(110)-oriented tetragonal PbSeSn$_{4}$Te$_{4}$ surface (space group #107), 6.4 Å slab / r2SCAN / theoretical energy band gap 0.7 eV
(11-20)-oriented trigonal Cd$_{2}$S$_{3}$Zn surface (space group #156), 6.1 Å slab / HSE06+D3(BJ) / theoretical energy band gap 2.9 eV
Ru, (10-10)-oriented film, about 12 Å thick, with cobalt in place of the outermost ruthenium / PBE / theoretical energy band gap 0.0 eV
monoclinic BiSSb$_{3}$Se$_{2}$Te$_{3}$ (space group #8) / PBE+D3 / theoretical energy band gap 0.0 eV
(110)-oriented tetragonal InN$_{5}$Sc$_{2}$Y$_{2}$ surface (space group #139), 7.1 Å slab / LDA / theoretical energy band gap 0.5 eV
rhombohedral AlGaO$_{6}$Sc$_{2}$ (space group #146) / PBEsol / theoretical energy band gap 4.2 eV
(11-20)-oriented trigonal Al$_{2}$InP$_{3}$ surface (space group #156), 4.0 Å slab / HSEsol / theoretical energy band gap 2.8 eV
monoclinic P$_{2}$Se$_{3}$ (space group #14), two-dimensional structure, 2-layer-thick film / LDA / theoretical energy band gap 1.6 eV
phenacite-type Ge$_{3}$N$_{4}$ / SCAN / theoretical energy band gap 2.6 eV
monoclinic GeSb$_{2}$SnTe$_{5}$ (space group #8) / PBEsol / theoretical energy band gap 0.0 eV
LiAsSe2 (space group C2/m), (110) surface, 21.6 Å film / HSE06@PBE (remark: doubtful: the cells may differ in a second way, such as a distortion that only some of them made, so their differences needn't come from the stated change) / theoretical energy band gap 0.6 eV [observed: bulk LiAsSe2 (Cc): band gap 1.11 eV (powder)]
SnScInSe4 (space group F222) / PBEsol / theoretical energy band gap 0.0 eV
monoclinic GaIn$_{5}$N$_{6}$ (space group #8) / HSE06+D3(BJ) / theoretical energy band gap 0.6 eV
perovskite BaZrS3 (space group Pnma) / HSE06@PBE / theoretical energy band gap 2.0 eV [observed: band gap 1.92 eV (single crystal, 295 K, band-to-band photoluminescence)]
(001)-oriented cubic MgTe surface (space group #225), 14.9 Å slab / TPSS / theoretical energy band gap 0.7 eV [observed: bulk MgTe (phase not stated): band gap 3.5 eV (approximate value)]
NaGa4, (100) film, about 8 Å thick / optB88-vdW / theoretical energy band gap 0.0 eV
tetragonal BiCaFS$_{2}$ (space group #129), two-dimensional structure, 2-layer-thick film / PBE+D3(BJ) (remark: doubtful: the k-points may have missed a band edge, or a crossing of bands) / theoretical energy band gap 0.6 eV
TiBrCl3 (space group P1) / PBE+D3(BJ) / theoretical energy band gap 2.0 eV
monoclinic Re$_{4}$S$_{3}$Se$_{2}$Te$_{3}$ (space group #8) / HSEsol / theoretical energy band gap 0.0 eV
gamma-GaSe (space group #160), two-dimensional structure, 1 monolayer / rVV10 / theoretical energy band gap 1.6 eV [observed: GaSe (R3m): band gap 3.5 eV (film, doped, 1 layer, 77 K, Scanning tunnelling spectroscopy)]
Cd2AsI (space group P3m1), sheet, 2 layers / r²SCAN+D3(BJ) (remark: doubtful: the gap is so narrow that the bands may be crossed or inverted) / theoretical energy band gap 0.1 eV
rhombohedral Cd$_{2}$HfO$_{6}$Zr (space group #146) / HSE06 / theoretical energy band gap 3.9 eV
Al2SeS (space group R3m) / PBE0@PBE / theoretical energy band gap 2.6 eV
(001)-oriented tetragonal CoCu$_{2}$ surface (space group #139), 22.5 Å slab / WC / theoretical energy band gap 0.0 eV
cubic Mo (space group #229) / optB88-vdW / theoretical energy band gap 0.0 eV [observed: band gap 0 eV (a metal, no gap)]
HfZrO4 (space group Pc), (010) surface, 15.1 Å film / HSE06@PBE / theoretical energy band gap 5.3 eV
hexagonal Cd$_{5}$Mg (space group #189) / r2SCAN / theoretical energy band gap 0.0 eV
HfSnO4 (space group Cmmm), (010) surface, 10.3 Å film / PBE / theoretical energy band gap 1.2 eV
rhombohedral B$_{2}$NP (space group #160) / HSE06@PBE / theoretical energy band gap 1.2 eV
(11-20)-oriented trigonal GeMg$_{2}$Se$_{3}$ surface (space group #164), 3.9 Å slab / HSE06 / theoretical energy band gap 3.0 eV
tetragonal AlI$_{2}$Pd$_{4}$Ru (space group #139), two-dimensional structure, 1 monolayer / LDA (VWN) / theoretical energy band gap 0.0 eV
(110)-oriented cubic AsGa surface, 10.0 Å slab / MS2 / theoretical energy band gap 0.9 eV [observed: bulk AsGa (zincblende, F-43m): band gap 1.42 eV (300 K, spectroscopic ellipsometry)]